formula & symmetry & theory & remark & result & measured \\
\hline
α-lithium orthoborate & - & PBE0 & of the electrons alone, at long wavelengths & refractive index 1.57; birefringence 0.0689 & - \\
bixbyite yttria & - & LAK & - & bulk modulus 145 GPa & bulk modulus = 145 GPa \\
Cs-Ti-Bi compound CsTi3Bi5 & P6/mmm & r2SCAN+D3 & - & net magnetic moment 0.00 μB per atom & - \\
Hf-Sn compound Hf5Sn3 & P6_3/mcm & r2SCANh & - & volume 21.8 Å³ per atom & volume = 22.19 Å³/atom (diffraction) \\